DFT results

At the mBJ level, famatinite-type In3GaAs4 (space group I-42m) (+3% uniaxial strain along [001]) shows a calculated E_gap of 0.59 eV. Experiment gives unstrained In3GaAs4 (alloy, F-43m) a band gap of 0.57 eV (13 K, photoluminescence).